Computed values

Ba1 O6 Sr1 Ti2 [Pmm2, No. 25] was studied in HSE06, where its calculated band gap equals 3.68 eV. As measured, Ba0.5Sr0.5TiO3 (alloy, Pm-3m) has an optical gap of 3.96 eV (film).
Within TM, Al6 Cr1 Ta1 [P4/mmm, No. 123] is found to have a calculated band gap of 0.00 eV.
Ge3 O8 Pb1 [C2/m, No. 12] was studied in r²SCAN, where its calculated band gap equals 0.99 eV.
Within HSE06, Cu1 Pt5 [P-62m, No. 189] (+3.6% [0001]/[1-100] shear strain) is found to have a calculated band gap of 0.00 eV.
15R-SiC (-1.6% strain applied along the [1-100] axis) was studied in GFN1-xTB (tight binding), where its calculated band gap equals 2.17 eV. When unstrained SiC (15R, R3m) is measured, the band gap is 3.02 eV.
Within HSEsol+SOC, Pb1 Sn1 Te3 Zn1 [I4mm, No. 107] is found to have a calculated band gap of 0.00 eV.
Within PBEsol+DMFT, PtPd2Au [P4/mmm] is found to have a calculated band gap of 0.00 eV.
Br2 I6 Nb1 Ta1 [C2, No. 5] (+1.5% strain applied along the [010] axis) was studied in SG4, where its calculated band gap equals 0.42 eV.
Ir2Ni3 [I4/mmm] was studied in PBEsol+DMFT, where its calculated band gap equals 0.00 eV.
Within M08-HX, AuCl3 [P21/c] (+3% shear strain between [001] and [010]) is found to have a calculated band gap of 4.99 eV.
Within r²SCAN+SOC, C6 Sc8 Zr1 [R-3, No. 148] (1.5 GPa) is found to have a calculated band gap of 0.00 eV.
Within LDA, Mo1 Se2 [P-6m2, No. 187] is found to have a calculated band gap of 0.94 eV. Measurements on Mo1 Se2 (2H, P63/mmc) find a band gap of 1.16 eV (single crystal, 300 K, FTIR transmission).
Within vdW-DF-cx, 2H-YCuO2 [P63/mmc, No. 194] ((0001) in-plane biaxial strain of -4.5%, no out-of-plane cell relaxation) is found to have a calculated band gap of 2.76 eV. In experiments on unstrained YCuO2 (phase not stated), the optical gap is 3.5 eV.
Y4N2STe2 [C2/m] was studied in SG4, where its calculated band gap equals 0.69 eV.
Within PBEsol, Hf1 O2 Sc6 Zr1 [Cm, No. 8] is found to have a calculated band gap of 0.00 eV.
Within r²SCAN, Mg2 Ni2 Si3 [C2/m, No. 12] (8 GPa) is found to have a calculated band gap of 0.00 eV.
Within HSE06, Ba4 Bi3 Li1 O12 [Im-3m, No. 229] (in the unit cell of LiBa4Ta3O12) (remark: doubtful: two programs disagree under PBEsol) is found to have a calculated band gap of 2.36 eV.
Within SCAN+rVV10, Pd1 Se4 Sn1 [P21/c, No. 14] is found to have a calculated band gap of 0.00 eV.
As2 Ca1 Mg1 Rb2 [P-4m2, No. 115] was studied in DD-RSH-CAM, where its calculated band gap equals 2.00 eV.
Within LDA, C26H16O2 [P21/c, No. 14] is found to have a calculated band gap of 1.92 eV.
Within r²SCAN, Ag1 Al4 Ca1 Ge2 [R-3m, No. 166] is found to have a calculated band gap of 0.00 eV.
Cd1 Li2 S2 Se2 Si1 [Pm, No. 6] was studied in LDA, where its calculated band gap equals 1.83 eV.
As2 Mg4 Na1 P1 [P4/mmm, No. 123] was studied in HSE06, where its calculated band gap equals 1.38 eV.
Within rev-vdW-DF2, Mo3 Re1 S6 Te2 [Imm2, No. 44] is found to have a calculated band gap of 0.00 eV.